Ga2AlN3 in P63mc by PBEsol → E_form -0.92 eV per atom
NaAg3Li4S4 in P-43m by PBE → E_form -0.79 eV per atom
Ba2HgFeS4 in P4/mmm by r2SCAN (remark: doubtful: it includes the strain energy of another functional's geometry) → E_form -1.31 eV per atom
GaB5N5As in P3m1 by LDA (remark: doubtful: it includes the strain energy of another functional's geometry) → E_form -0.50 eV per atom
Pb5HgS6 in P-6m2 by PET-OMat-S (machine-learned potential) → E_form -0.37 eV per atom
ordered WSe0.5Te1.5 in Pm by r2SCAN+rVV10 (remark: doubtful: it includes the strain energy of another functional's geometry) → E_form -0.20 eV per atom
Zn4SbB3O10 in Cm by PBE → E_form -1.75 eV per atom
ZnWO3 in R-3c by PBEsol → E_form -1.59 eV per atom
SrPbAsI in Pmm2 by PBE+D3(BJ) → E_form -0.70 eV per atom
CsRbPdIBr5 in Imm2 by LDA (remark: doubtful: it includes the strain energy of another functional's geometry) → E_form -1.26 eV per atom
BaCaHf2O6 in Pm by PBEsol → E_form -3.43 eV per atom
Mg2Cd4Se3Te3 in P3m1 by r2SCAN (remark: doubtful: it includes the strain energy of another functional's geometry) → E_form -0.83 eV per atom
MgGa2GeN4 in I-4 by PBE+D3(BJ) (remark: doubtful: it includes the strain energy of another functional's geometry) → E_form -0.69 eV per atom
BiSbS4 in P-6m2 by MACE-MPA-0 (machine-learned potential) (remark: doubtful: it includes the strain energy of another functional's geometry) → E_form 0.14 eV per atom
CdZnBr2I2 in Pmm2 by PBE+D3(BJ) → E_form -0.92 eV per atom
InBP2 in P3m1 by PBEsol (remark: doubtful) → E_form 0.15 eV per atom
WMoN2 in P-6m2 by PW91 (remark: doubtful: it includes the strain energy of another functional's geometry) → E_form -0.46 eV per atom
SnSeTe, sheet by r2SCAN → E_form -0.22 eV per atom
CsLi2Sb in Fm-3m by SCAN → E_form -0.40 eV per atom
ordered Sn0.2Ge0.1Si0.7 in R3m by SCAN (remark: doubtful: the cell isn't fully relaxed) → E_form 0.13 eV per atom
SnPb4SeTe4 in R3m by MACE-MPA-0 (machine-learned potential) (remark: doubtful: it includes the strain energy of another functional's geometry) → E_form -0.42 eV per atom
Al2TeSe in R3m by RPBE+D3 → E_form -0.52 eV per atom
MgSnN2 (magnesium tin nitride) in I-42d by vdW-DF-cx → E_form -0.59 eV per atom
SrAl2HfO6 in P4/mmm by revPBE → E_form -2.66 eV per atom
AuScO3 in C2/c by r2SCAN (remark: doubtful: it includes the strain energy of another functional's geometry) → E_form -1.93 eV per atom
Li6Hf2S7 in C2/c by SevenNet-0 (machine-learned potential) → E_form -1.45 eV per atom
NbW2MoSe8 in Imm2 by PBE+D3(BJ) → E_form -0.65 eV per atom
AlPt3 in Pm-3m by SCAN (remark: doubtful: it includes the strain energy of another functional's geometry) → E_form -0.86 eV per atom; vs expt.: AlPt3 (P4/mbm): formation enthalpy -280 kJ/mol (quoted from the de Boer 1988 and Pretorius 1991 compilations)
ordered NiS0.5Se0.5 in P4mm by LDA (remark: doubtful: it includes the strain energy of another functional's geometry) → E_form -0.32 eV per atom
NbRh3 in Pm-3m by PBE → E_form -0.54 eV per atom
GeBi2S2Te2 in I-4m2 by MACE-MPA-0 (machine-learned potential) → E_form -0.09 eV per atom
WFe2B3 in C2/m by LDA (remark: doubtful: it includes the strain energy of another functional's geometry) → E_form -0.35 eV per atom